Computed values

Compound & Symmetry & Case & Functional & Remark & Result & experiment \\
\hline
HfZrSi2 & P21/c & - & PET-OMAD-S (machine-learned potential) & - & arithmetic mean of the Voigt and Reuss shear moduli 88.73 GPa; Young's modulus E in the Hill approximation 219.8 GPa; highest phonon frequency at q = 0 for the cell used in the calculation 398.9 cm^-1; E − E(Pmn21 ordering) 1.799 meV per atom & - \\
Hf4SSe6Te & Pm & - & PET-MAD-S 1.6+D3(BJ) (machine-learned potential) & - & arithmetic mean of the Voigt and Reuss shear moduli 21.58 GPa; Young's modulus E in the Hill approximation 52.71 GPa & - \\
orthorhombic Ge$_{15}$C & Amm2, #38 & - & SevenNet-0 (machine-learned potential) & - & arithmetic mean of the Voigt and Reuss shear moduli 17.10 GPa; Young's modulus E in the Hill approximation 46.16 GPa & - \\
CdHgSSe & Pmm2 & - & r²SCAN & - & arithmetic mean of the Voigt and Reuss shear moduli 14.71 GPa; Young's modulus E in the Hill approximation 40.52 GPa; VRH Poisson's ratio 0.377; polycrystalline P-wave velocity 3.405 km/s; polycrystalline transverse sound velocity 1.513 km/s & - \\
rhombohedral CdS (cadmium(II) sulfide) & R-3m, #166 & using the MnS cell parameters & MACE-MPA-0 (machine-learned potential) & - & arithmetic mean of the Voigt and Reuss shear moduli 47.73 GPa; Young's modulus E in the Hill approximation 131.9 GPa; C11 332.3 GPa; C12 113.1 GPa; C44 25.25 GPa; VRH Poisson's ratio 0.382 & unstrained CdS (P63mc): shear modulus = 15 GPa, Young's modulus = 42 GPa; unstrained CdS (hexagonal, P63mc): Poisson's ratio = 0.38 (293 K, polycrystal average from single-crystal data) \\
monoclinic Ga$_{3}$Al$_{3}$NP$_{5}$ & Cm, #8 & - & MACE-MPA-0+D3(BJ) (machine-learned potential) & - & arithmetic mean of the Voigt and Reuss shear moduli 39.17 GPa; Young's modulus E in the Hill approximation 102.5 GPa & - \\
tetragonal AlVSe$_{4}$ & I-4, #82 & - & PET-OMat-S (machine-learned potential) & - & arithmetic mean of the Voigt and Reuss shear moduli 9.97 GPa; Young's modulus E in the Hill approximation 24.20 GPa; C11 24.45 GPa; C12 2.71 GPa; C13 11.21 GPa; C33 33.91 GPa & - \\
tetragonal Sr$_{2}$ZrMnO$_{6}$ & P4/mmm, #123 & - & PET-OMat-S (machine-learned potential) & not the ground state & arithmetic mean of the Voigt and Reuss shear moduli 88.85 GPa; Young's modulus E in the Hill approximation 219.7 GPa; C11 273.8 GPa; C12 72.09 GPa; C13 65.82 GPa; C33 293.8 GPa & - \\
triclinic Ag$_{4}$TeO$_{5}$ & P-1, #2 & - & SevenNet-0 (machine-learned potential) & - & arithmetic mean of the Voigt and Reuss shear moduli 9.30 GPa; Young's modulus E in the Hill approximation 26.09 GPa; VRH Poisson's ratio 0.402; polycrystalline P-wave velocity 2.825 km/s; polycrystalline transverse sound velocity 1.143 km/s; elastic Debye temperature θ$_{D}$ 156.6 K & - \\
tetragonal Pb$_{2}$SeTe & P4/mmm, #123 & at a pressure of 1.5 GPa & GGA-PBEsol & - & arithmetic mean of the Voigt and Reuss shear moduli 29.43 GPa; Young's modulus E in the Hill approximation 74.94 GPa; C11 93.70 GPa; C12 63.21 GPa; C13 8.34 GPa; C33 148.5 GPa & - \\
cubic HfO2 & Fm-3m & - & GGA-PBE & - & arithmetic mean of the Voigt and Reuss shear moduli 113.0 GPa; Young's modulus E in the Hill approximation 295.0 GPa; C11 563.8 GPa; C44 66.21 GPa; VRH Poisson's ratio 0.305 & HfO2 (P21/c): shear modulus = 109.2 GPa (powder, sonic resonance at room temperature); HfO2 (monoclinic, P21/c): Young's modulus = 240 GPa (298 K); HfO2 (phase not stated): Poisson's ratio = 0.2 \\
CsCl-type AlRu & - & using the TiRu cell parameters & PET-OMat-S (machine-learned potential) & - & arithmetic mean of the Voigt and Reuss shear moduli 75.49 GPa; Young's modulus E in the Hill approximation 192.5 GPa; C11 214.8 GPa; C12 106.4 GPa; C44 94.29 GPa; VRH Poisson's ratio 0.275 & unstrained AlRu (Pm-3m): shear modulus = 106 GPa (polycrystal, experimental column of Table 8), Young's modulus = 271 GPa (polycrystal, experimental column of Table 8), Poisson's ratio = 0.28 (polycrystal, experimental column of Table 8) \\
orthorhombic Sc$_{5}$In$_{3}$N$_{8}$ & Pmm2, #25 & - & PET-OMat-S (machine-learned potential) & - & arithmetic mean of the Voigt and Reuss shear moduli 111.6 GPa; Young's modulus E in the Hill approximation 277.3 GPa; VRH Poisson's ratio 0.243; polycrystalline P-wave velocity 7.494 km/s; polycrystalline transverse sound velocity 4.368 km/s; elastic Debye temperature θ$_{D}$ 628.5 K & - \\
tetragonal TiWRuCu & P4mm, #99 & - & PET-OMat-S (machine-learned potential) & - & arithmetic mean of the Voigt and Reuss shear moduli 48.92 GPa; Young's modulus E in the Hill approximation 135.9 GPa; C11 214.8 GPa; C12 198.7 GPa; C13 183.3 GPa; C33 281.5 GPa & - \\
Fe6CoNi & Amm2 & - & EAM (force field) & - & arithmetic mean of the Voigt and Reuss shear moduli 69.23 GPa; Young's modulus E in the Hill approximation 182.7 GPa; VRH Poisson's ratio 0.320; polycrystalline P-wave velocity 5.675 km/s; polycrystalline transverse sound velocity 2.922 km/s; elastic Debye temperature θ$_{D}$ 430.5 K & - \\
orthorhombic FeAs$_{2}$ (iron diarsenide) & Pnnm, #58 & - & DFT-LDA & - & arithmetic mean of the Voigt and Reuss shear moduli 128.3 GPa; Young's modulus E in the Hill approximation 307.0 GPa; VRH Poisson's ratio 0.197; polycrystalline P-wave velocity 6.564 km/s; polycrystalline transverse sound velocity 4.035 km/s & - \\
cubic Co (cobalt metal) & Fm-3m, #225 & - & CHGNet 0.3.0 (machine-learned potential) & - & arithmetic mean of the Voigt and Reuss shear moduli 45.79 GPa; Young's modulus E in the Hill approximation 122.0 GPa; C11 146.1 GPa; C12 108.2 GPa; C44 81.48 GPa; VRH Poisson's ratio 0.332 & Young's modulus = 199.7 GPa (β (fcc), 298 K), C11 = 225 GPa (298 K), C12 = 160 GPa (298 K), C44 = 92 GPa (298 K), Poisson's ratio = 0.337 (β (fcc), 298 K); Co (P63/mmc): shear modulus = 79.3 GPa \\
tetragonal CoPdPt & I4mm, #107 & - & MACE-MPA-0 (machine-learned potential) & - & arithmetic mean of the Voigt and Reuss shear moduli 87.87 GPa; Young's modulus E in the Hill approximation 231.2 GPa; C11 354.1 GPa; C12 107.0 GPa; C13 167.8 GPa; C33 284.7 GPa & - \\
Hf5CN4 & R-3m & - & PET-OMat-S (machine-learned potential) & - & arithmetic mean of the Voigt and Reuss shear moduli 147.8 GPa; Young's modulus E in the Hill approximation 370.1 GPa; C11 439.2 GPa; C12 144.0 GPa; C13 166.0 GPa; C33 411.1 GPa & - \\
tetragonal CsLu$_{2}$CAs & P4mm, #99 & - & PET-OMat-S (machine-learned potential) & - & arithmetic mean of the Voigt and Reuss shear moduli 14.52 GPa; Young's modulus E in the Hill approximation 37.35 GPa; C11 65.96 GPa; C12 41.10 GPa; C13 9.13 GPa; C33 37.22 GPa & - \\
Co5Cu & P-3m1 & - & MACE-MPA-0 (machine-learned potential) & - & arithmetic mean of the Voigt and Reuss shear moduli 91.01 GPa; Young's modulus E in the Hill approximation 235.4 GPa; C11 343.4 GPa; C12 132.3 GPa; C13 98.46 GPa; C33 364.8 GPa & - \\
rutile magnesium difluoride & - & using the CoF$_{2}$ cell parameters & PET-OMat-S (machine-learned potential) & - & arithmetic mean of the Voigt and Reuss shear moduli 43.27 GPa; Young's modulus E in the Hill approximation 107.3 GPa; VRH Poisson's ratio 0.240; polycrystalline P-wave velocity 6.662 km/s; polycrystalline transverse sound velocity 3.899 km/s; elastic Debye temperature θ$_{D}$ 560.4 K & unstrained MgF2 (P42/mnm): shear modulus = 53.9 GPa, Young's modulus = 114 GPa (polycrystal, hot-pressed); unstrained MgF2 (rutile, P42/mnm): Poisson's ratio = 0.272 (single crystal, 293 K, Hill average from single-crystal constants, ultrasonic pulse), longitudinal speed of sound = 7.41 km/s (polycrystal, 298 K, ultrasonic pulse), transverse speed of sound = 4.164 km/s (polycrystal, 298 K, ultrasonic pulse); unstrained MgF2 (tetragonal, P42/mnm): Debye temperature = 535 K (single crystal) \\
2H-copper indium oxide & - & - & r2SCAN+D4 & - & arithmetic mean of the Voigt and Reuss shear moduli 39.38 GPa; Young's modulus E in the Hill approximation 108.2 GPa; C11 193.4 GPa; C12 82.59 GPa; C13 112.3 GPa & - \\
trigonal W$_{2}$ZrC$_{3}$ & P-3m1, #164 & - & PET-MAD-S 1.6 (machine-learned potential) & - & arithmetic mean of the Voigt and Reuss shear moduli 146.7 GPa; Young's modulus E in the Hill approximation 376.0 GPa; C11 472.7 GPa; C12 191.8 GPa; C13 203.0 GPa; C33 441.3 GPa & - \\